formula, space group, system, expt., method, remark, result
Bi1 Fe1 O6 Sr1 Ti1, R3, (101̄4) face, -, DFT (r2SCAN), -, surface energy 1.11 J/m2
palmierite-type strontium orthovanadate, -, -, "optical gap 3.75 eV (powder, diffuse reflectance edge)", hybrid DFT (HSE06), -, calculated least direct gap 5.58 eV; density 4.46 g/cm³; energy above competing phases -69 meV/atom
Cu2 O7 Ta2, C2/c, -, -, "Meep, on r2SCAN+U with the gap of HSE06", -, wire-grid extinction ratio at 365 nm 0.0 dB; wire-grid transmittance at 365 nm 96 %
Cr2Ga, I4/mmm, -, -, DFT (r2SCAN), -, largest atomic moment 2.63 μB; magnetisation 0.00 T; size of the spin polarisation at Fermi level 0.00 %; lead of parallel spins over the best other order -308 meV per magnetic atom
MgCd2O3, Cmc21, -, -, "AMSET (r2SCAN's bands fitted to HSE06's, with spin-orbit coupling)", -, share of polar phonons in the pure crystal's scattering of holes at 300 K 57 %; ratio of the best axis's peak power factor with holes at 300 K by AMSET to the worst axis's at that doping 1.3; peak power factor with holes at 300 K by AMSET along the best axis 17.1 μW/(cm K²); conductivity with 10¹⁹ holes per cm³ at 300 K by AMSET 7 S/cm; mobility with 10¹⁹ holes per cm³ at 300 K by AMSET 4 cm²/(V s)
Pt₂Si (diplatinum silicide), I4/mmm, -, volume 15.49 Å³/atom (diffraction), "r2SCAN, at 300 K with vibrations", -, volume at 300 K with vibrations by r2SCAN 15.58 Å³ per atom
La4 O1 Sn2, I4/mmm, (0 0 1) face, -, DFT (r2SCAN), -, surface energy 0.50 J/m2
Al1 B2 Bi1 O6, R3̄, -, -, "MPB, on r2SCAN with the gap of HSE06", -, shortest wavelength at which a waveguide's dispersion is anomalous 626 nm
orthorhombic holmium orthoferrite, -, -, -, DFT (r2SCAN), -, shear modulus 90 GPa; Young's modulus 234 GPa
Si1 Te1 Y2, R3̄m, -, -, r2SCAN+rVV10, -, shear modulus 42 GPa; Young's modulus 105 GPa
O1 P1 Sm1 Zn1, R3̄m, -, -, DD-r2SCANH, 4f levels left out, excess of the least direct gap over the band gap by DD-r2SCANH 0.16 eV
Ta₂B (ditantalum boride), I4/mcm, (1 0 1) face, -, DFT (r2SCAN), -, work function 3.56 eV
La1 O1 Sb1 Zn1, P4/nmm, "gap: G0W0, wavelength: 365, period: 100, width: 30, height: 150", -, "r2SCAN with the gap of G0W0@r2SCAN, with independent particles", -, film's refractive index n at 365 nm 4.64; film's extinction coefficient k at 365 nm 1.63
B2 Nb2 Re1, P4/mbm, -, -, DFT (r2SCAN), -, magnetic moment 0.00 μB/atom
CaNiSi2O6, C2/c, -, -, DFT (r2SCAN), -, shear modulus 69 GPa; Young's modulus 176 GPa
Pr12Ni6Ge, Im-3, "(110) surface, no spin", -, DFT (r2SCAN), -, surface energy 0.90 J/m2
Ti7 W8, P4₂/mnm, -, -, DFT (r2SCAN), -, magnetic moment 0.00 μB/atom
Ag2Ga2TeSe3, C2, wavelength: 10600, -, "crystal optics for second-harmonic generation (r2SCAN's bands, shifted to HSE06's gap)", -, walk-off of the best phase-matched direction at 10600 nm 0.3 degrees; birefringence at 10600 nm 0.036; shortest phase-matched harmonic 1704 nm
Cu3 Ga1 Te4, I4̄2m, (2 1 1) face, -, r2SCAN+rVV10, -, surface energy 0.58 J/m2
Ca₂SnO₄ (calcium orthostannate), Pbam, -, -, DFT (r2SCAN), -, formation energy -2.74 eV/atom
NaInS2, R-3m, -, -, "r2SCAN with independent particles and HSE06's gap, at 589 nm", -, "birefringence at 589 nm, if that lies below the direct gap 0.112; refractive index at 589 nm, if that lies below the direct gap 2.44"
Ag2 Hg1 Sn1 Te4, I4̄2m, temperature: 300, -, hybrid DFT (HSE06), k-mesh untested, lattice thermal conductivity in its best direction at 300 K by the Boltzmann equation in HSE06 1.20 W/(m K); mean lattice thermal conductivity with one isotope of each element at 300 K by the Boltzmann equation in HSE06 1.19 W/(m K); lattice thermal conductivity along a at 300 K by the Boltzmann equation in HSE06 1.20 W/(m K); lattice thermal conductivity along b at 300 K by the Boltzmann equation in HSE06 1.20 W/(m K); lattice thermal conductivity along c at 300 K by the Boltzmann equation in HSE06 1.15 W/(m K)
ThRh4Zn3, R-3m, -, -, DFT (r2SCAN), -, volume 15.7 Å³/atom
Ag1 Cs1 N2 O6, C2/m, -, -, r2SCAN+rVV10, -, bulk modulus 27 GPa
Na4Cu3GaO8, C2/m, -, -, r2SCAN+U, -, formation energy -1.35 eV/atom
CsRh4Sb12, Im-3, (110) surface, -, DFT (r2SCAN), -, surface energy 0.76 J/m2
Sc2AlSi2, P4/mbm, -, -, "r2SCAN, for the best-conducting or the mean polarisation", above a zero of ε1 at 0.62 eV that is too damped to count, energy of the lowest plasmon for the best-conducting or the mean polarisation 16.47 eV
chalcopyrite copper gallium telluride, -, -, "thermal conductivity 5.5 W/(m K) (polycrystal, 97% dense, 300 K, absolute steady-state method), thermal conductivity 7.4 W/(m K) (300 K)", DFT (r2SCAN), -, lattice thermal conductivity along a at 300 K by the Boltzmann equation in r2SCAN 11.71 W/(m K); lattice thermal conductivity along b at 300 K by the Boltzmann equation in r2SCAN 11.71 W/(m K); lattice thermal conductivity along c at 300 K by the Boltzmann equation in r2SCAN 11.77 W/(m K); free path beyond which half of the heat is carried at 300 K by the Boltzmann equation in r2SCAN 171.0 nm; mean lattice thermal conductivity with one isotope of each element at 300 K by the Boltzmann equation in r2SCAN 11.97 W/(m K); share of the heat-carrying phonons' scattering that is by four-phonon collisions at 300 K by the Boltzmann equation in r2SCAN 15.3 %
hexagonal gallium(III) sulfide, P6₁, -, -, a fit to the RPA's screening (on r2SCAN's bands), -, inverse range of the screening 1.24 Å⁻¹
1T-SnSe2, P-3m1, "temperature: 900, bands: hse06, carriers: holes, doping: 19", -, phonons at Γ and the response to a field (r2SCAN+rVV10), -, "static permittivity, as AMSET was given it 16.6; polar phonon's effective energy 27 meV"
Hf2TiN, Cmmm, (100) surface, -, DFT (r2SCAN), -, work function 3.99 eV
Bi1 Sb3 Se6, R3m, (112̄0) face, -, r2SCAN+rVV10, -, surface energy 0.49 J/m2